{"formula": "rocksalt cobaltous oxide", "xc": "LDA", "volume per atom [Å³ per atom]": 8.4, "measured": "volume 9.71 Å³/atom (diffraction)"}
{"formula": "8H hexagonal perovskite LiBa4Ta3O12", "xc": "revPBE", "volume per atom [Å³ per atom]": 14.6, "measured": "volume 13.91 Å³/atom (diffraction)"}
{"formula": "BaCuSeF", "sg": "P4/nmm, no. 129", "xc": "PBE", "lattice parameter a [angstrom]": 4.252, "cell parameter along the c axis [angstrom]": 9.225, "measured": "a = 4.239, c = 9.122 Å"}
{"formula": "wolfram", "xc": "PET-MAD, Reuss's bound at 300 K, on a structure that the potential relaxed and DFT didn't", "bulk modulus [GPa]": 232, "measured": "bulk modulus 310 GPa (bcc, 298 K)"}
{"formula": "indium trihydroxide", "sg": "R-3, no. 148", "case": "structure relaxed at the r²SCAN level", "xc": "B3LYP", "theoretical E_gap [eV]": 4.90, "measured": "In(OH)3 (cubic, Im-3): band gap 4.99 eV (powder, UV-vis diffuse reflectance)"}
{"formula": "orthorhombic palladium disulfide", "case": "structure relaxed with r2SCAN+rVV10", "xc": "GLLB-SC", "theoretical direct band gap [eV]": 1.18}
{"formula": "lutetium monosilicide", "sg": "Cmcm, no. 63", "xc": "r²SCAN0", "volume per atom [Å³ per atom]": 20.0}
{"formula": "TbB4", "sg": "P4/mbm", "xc": "r²SCAN+rVV10", "elastic stiffness constant C33 [GPa]": 463, "elastic stiffness constant C44 [GPa]": 121, "elastic stiffness constant C66 [GPa]": 143}
{"formula": "Mn3Sn", "sg": "P63/mmc, no. 194", "xc": "HSEsol", "Debye temperature θD [K]": 316}
{"formula": "Er", "sg": "P63/mmc", "xc": "rVV10", "volume per atom [Å³ per atom]": 30.8, "measured": "volume 30.64 Å³/atom (diffraction)"}
{"formula": "RbSb", "sg": "P212121, no. 19", "xc": "PBE", "E_f [eV atom⁻¹]": -0.43, "measured": "formation enthalpy -100 kJ/mol (298.15 K, National Bureau of Standards selected value)"}
{"formula": "SrCd2Sb2", "sg": "P-3m1, no. 164", "xc": "PBE+D3", "volume per atom [Å³ per atom]": 29.8, "measured": "volume 30.04 Å³/atom (diffraction)"}
{"formula": "dithulium trisulfide", "sg": "Ia-3, no. 206", "xc": "PBEsol", "remark": "4f levels left out", "theoretical direct band gap [eV]": 2.07}
{"formula": "nickel", "xc": "PBE+D3", "site-resolved spin magnetic moment of Ni [μ_B]": 0.67, "measured": "ordered moment 0.6 μB (fcc, for Ni, 0 K, neutron diffraction)"}
{"formula": "Tl2BiP2S7", "sg": "C2/c, no. 15", "case": "structure relaxed with r2SCAN+rVV10", "xc": "TASK", "theoretical direct band gap [eV]": 2.97}
{"formula": "dicalcium magnesium disilicate", "sg": "P-421m, no. 113", "xc": "PBE", "remark": "of the electrons alone, at long wavelengths", "refractive index n": 1.70, "birefringence": 0.0118, "measured": "refractive index 1.633 (akermanite, at 589 nm), size of the birefringence 0.006 (åkermanite)"}
{"formula": "alpha-Bi2O3", "sg": "P21/c", "case": "on the r2SCAN structure", "xc": "G₀W₀@PBE", "theoretical direct band gap [eV]": 3.54, "measured": "Bi2O3 (β, tetragonal, P-421c): band gap 2.58 eV"}
{"formula": "beryllium hexaaluminate", "sg": "P21/c, no. 14", "xc": "PET-OMat (a learned potential that was trained on PBE), at its own relaxed structure and not DFT's", "volume per atom [Å³ per atom]": 8.9}
{"formula": "pyrite-type osmium(IV) sulfide", "sg": "Pa-3, no. 205", "xc": "MS2", "lattice parameter a [angstrom]": 5.617, "measured": "a = 5.62 Å"}
{"formula": "rocksalt barium monoselenide", "xc": "optB86b-vdW", "zone-centre transverse optical phonon frequency [cm⁻¹]": 109, "measured": "zone-centre TO phonon 100 cm⁻¹"}
{"formula": "orthopyroxene-type manganese metagermanate", "xc": "HSE06", "lattice parameter a [angstrom]": 5.491, "cell parameter along the b axis [angstrom]": 19.317, "cell parameter along the c axis [angstrom]": 9.329, "measured": "a = 5.437, b = 19.245, c = 9.228 Å (diffraction, on the paper's own axes)"}
{"formula": "filled skutterudite LaRu4P12", "xc": "BEEF-vdW", "volume per atom [Å³ per atom]": 15.8}
{"formula": "Na2CdGe2S6", "sg": "Cc", "xc": "revPBE", "remark": "it relaxed far from the starting structure", "E_f [eV atom⁻¹]": -0.67}
{"formula": "vuorelainenite (MnV2O4)", "xc": "r²SCAN+U", "volume per atom [Å³ per atom]": 11.1, "measured": "volume 11.04 Å³/atom (diffraction)"}
{"formula": "hexagonal Ce3Al", "xc": "r²SCAN+D4", "lattice parameter a [angstrom]": 6.733, "cell parameter along the c axis [angstrom]": 5.304, "measured": "a = 7.04 Å (Ni3Sn type, low-temperature form)"}
{"formula": "lanthanum oxytelluride", "sg": "I4/mmm, no. 139", "xc": "r2SCAN", "E_f [eV atom⁻¹]": -3.31}
{"formula": "filled skutterudite EuRu4Sb12", "xc": "r²SCAN+D4", "lattice parameter a [angstrom]": 9.308, "measured": "a = 9.282 Å (filled skutterudite)"}
{"formula": "filled skutterudite CeOs4P12", "xc": "HSE06+D3", "lattice parameter a [angstrom]": 7.963, "measured": "a = 8.063 Å (X-ray diffraction)"}
{"formula": "orthorhombic zinc germanium dinitride", "xc": "r²SCAN0", "theoretical direct band gap [eV]": 4.40, "measured": "band gap 3.3 eV (orthorhombic, direct)"}
{"formula": "dolomite (calcium magnesium dicarbonate)", "xc": "B3LYP", "theoretical E_gap [eV]": 7.44}
{"formula": "rocksalt lanthanum monosulphide", "xc": "rVV10", "bulk modulus [GPa]": 81, "measured": "bulk modulus 89 GPa"}
{"formula": "sapphire (aluminium oxide)", "xc": "PBE0", "lattice parameter a [angstrom]": 4.753, "cell parameter along the c axis [angstrom]": 12.977, "measured": "a = 4.758, c = 12.991 Å (sapphire, 298 K)"}